Nb2Ta2Si3Ge (Pm, #6) (+0.75% (001) biaxial strain) was studied in WC, where its calculated electronic band gap equals 0.00 eV.
SiO2 (P6322) (+1.2% biaxial strain in the (0001) plane) was studied in GGA-PBE, where its me* equals 0.57 mₑ. Experiment gives SiO2 (amorphous) an electron mass of 0.5 m_e (film, tunnelling effective mass, thermally grown thin oxide, Fowler-Nordheim tunnelling).
hexagonal-diamond Ge (P63/mmc) was studied in GFN1-xTB (tight binding) (remark: without LO-TO splitting), where its top zone-centre optical mode equals 231 1/cm. When Ge (P63/mmc) is measured, the highest zone-centre phonon is 299 cm⁻¹ (4-layer polytype, powder, Raman).
Within r²SCAN, W2ZnCdO8 (P2, #3) (remark: doubtful: it includes the strain energy of another functional's geometry) is found to have a ΔEf of -2.07 eV/atom.
Within GGA-PBE, Mn5Sn3 (P63/mcm) is found to have a ΔEf of 0.21 eV/atom.
ordered Sr0.75Ca0.25Si2 (R32, #155) was studied in GGA-PBEsol, where its mean atomic volume equals 22.6 Å3/atom.
Pd2TeSe3 (P21) was studied in MACE-MPA-0 (machine-learned potential), where its mean atomic volume equals 21.6 Å3/atom.
SnTaZrS6 (P3m1, #156) (at 4 GPa) was studied in PBE+D3(BJ), where its DOS within ~0.2 eV of EF equals 0.260 states/eV per atom.
Mn2AsP2 (P63/mmc) (on the lattice of Mn2SbP2) was studied in rev-vdW-DF2, where its DOS within ~0.2 eV of EF equals 0.666 states/eV per atom, its spin polarization around the Fermi energy equals -18.75 % and its maximum local spin moment equals 2.186 μB.
Within PET-OMat-S (machine-learned potential), Pb2ZrSnO6 (P4mm) (-0.75% biaxial strain in the (100) plane) is found to have a mean atomic volume of 14.5 Å3/atom.
Within GGA-PBE, a free-standing 2D crystal of MoW2S5Se (uniaxial Δa/a0 = +1% at fixed transverse dimensions, with a the shortest lattice vector) is found to have a calculated electronic band gap of 1.68 eV.
ordered AlSe0.25S0.75 (P3m1, #156) was studied in r²SCAN (remark: doubtful: it includes the strain energy of another functional's geometry), where its ΔEf equals -0.98 eV/atom.
Within r²SCAN, Ta2YLuO8 (C2, #5) (remark: doubtful) is found to have a me* of 1.47 mₑ.
Within GGA-PBEsol, Mn2NiS4 (Fd-3m, #227) is found to have a calculated electronic band gap of 0.00 eV.
AgLiO (I4/mmm, #139) (I4/mmm before relaxation) was studied in LDA (remark: doubtful: it includes the strain energy of another functional's geometry), where its E − E(R3m) equals -200.1 meV per atom.
Within GGA-PBEsol, TiTaAl4 (Imma) is found to have a DOS within ~0.4 eV of EF of 0.467 states/eV per atom.
Within GGA-PBE, hexagonal Laves phase Fe2Ti (uniaxial strain ∥ [0001]: +3.6%) (remark: doubtful) is found to have a cell length a of 4.723 Å, a c-axis lattice parameter of 8.032 Å, a theoretical density of 6.830 g/cm^3, an average distance from each atom to its closest neighbor of 2.498 Å, a minimum first-shell distance around Fe of 2.335 Å and a longest Fe–X distance (X = first-shell neighbor) of 2.436 Å. Experiment gives unstrained Fe2Ti (C14, P63/mmc) a = 4.79, c = 7.81 Å.
Within GGA-PBEsol, Ba2MnFeO6 (P4/mmm) is found to have a DOS within ~0.2 eV of EF of 0.322 states/eV per atom, a spin polarization around the Fermi energy of 49.99 %, an isotropic shear modulus μ (Hill approximation) of 102.0 GPa, a Young's modulus E in the Hill approximation of 252.1 GPa, an elastic constant C11 of 263.1 GPa and an elastic constant C12 of 105.5 GPa.
Pb2ZrTiO6 (Pmm2) was studied in PW91, where its mean atomic volume equals 14.3 Å3/atom.
ordered Ga0.8Al0.2P (R3m, #160) was studied in GFN1-xTB (tight binding), where its softest optical mode frequency at q = 0 (negative if unstable) equals 51.23 1/cm.
lead zirconate (PbZrO3) (Amm2, #38) (-0.8% (010) biaxial strain) was studied in LDA, where its mean atomic volume equals 13.9 Å3/atom. Experimentally, unstrained PbZrO3 (Amm2) has a volume of 14.36 Å³/atom (diffraction).
Within MACE-MPA-0 (machine-learned potential), Ti3CaSr2O9 (Cmmm, #65) (uniaxial strain ∥ [010]: -1%) is found to have a mean atomic volume of 12.0 Å3/atom.
Within PBE+D3(BJ), SbB3N4 (Pmm2, #25) (lattice parameters set to AlB3N4 values) is found to have an average distance from each atom to its closest neighbor of 1.487 Å and a mean distance between the antimony site and the 3 closest atoms of 1.820 Å.
TiSiS4 (P-4m2) was studied in r²SCAN+rVV10, where its mean atomic volume equals 22.1 Å3/atom.